[r²SCAN+rVV10] C10H10Br2Cl4CoN2 (P-1): theoretical band-gap energy = 1.61 eV
[HSE06] K3La2YSe6 (C2/m): theoretical minimum vertical gap between the valence and conduction bands = 3.22 eV, theoretical band-gap energy (incl. SOC) = 2.77 eV, theoretical lowest direct bandgap including spin-orbit interaction = 3.20 eV
[r2SCAN] Zr2Rh3Pt3 (Pmmm): unscreened Drude ħω_p = 5.00 eV, minimum Drude plasma frequency over polarization directions = 4.69 eV, position of the lowest plasmon resonance = 12.99 eV, fraction of incident sunlight absorbed by an opaque specimen = 43 %, visible transmittance T_vis at a film thickness of 10 nm = 15 %, bandwidth of hyperbolic dispersion = 0.00 eV
[r2SCAN] YNiIn (Pnma): Bader volume averaged over Y sites = 16.3 Å^3, Bader volume averaged over Ni sites = 20.4 Å^3, Bader volume averaged over In sites = 23.6 Å^3
[r²SCAN+rVV10] La6In2NF (Fm-3m): zz component of the F electric-field-gradient tensor in its principal axis system = 0.00 ×10²¹ V/m²
[r2SCAN] Sr2Ca6RhAg (Fm-3m): CIELAB lightness L* = 81, CIELAB a* = -3, CIELAB b* (+ yellow, − blue) = 8, C*ab = 8
[r2SCAN] Sr3Rh2O9 (R-3c): closest Rh–O contact distance = 1.83 Å, closest Sr–O contact distance = 2.73 Å
[r2SCAN] Sr4Ga3 (P-3): E_form = -0.37 eV atom⁻¹
[r2SCAN] YAu3 (Pm-3n): average partial charge on yttrium by Bader partitioning = 1.84 e, average partial charge on gold by Bader partitioning = -0.61 e
[r2SCAN] Sr4Nb2O9 (Immm): cell volume per atom = 15.1 Å3/atom
[r²SCAN+rVV10] Au4InBi2Sb (I4/mmm): reflectivity (450 nm) = 83 %, reflectivity (550 nm) = 82 %, reflectivity (633 nm) = 83 %, reflectivity (650 nm) = 83 %
[r2SCAN] ilmenite-type ZnSiO3: linear pressure coefficient of Eg = 53.0 meV/GPa, theoretical hydrostatic deformation potential of the gap (dE_g/dlnV) = -11.1 eV, theoretical rate of change of the minimum vertical gap with the natural logarithm of volume = -11.3 eV, hydrostatic bulk modulus = 210 GPa; vs experiment: bulk modulus 216 GPa (powder, static compression to 12 GPa)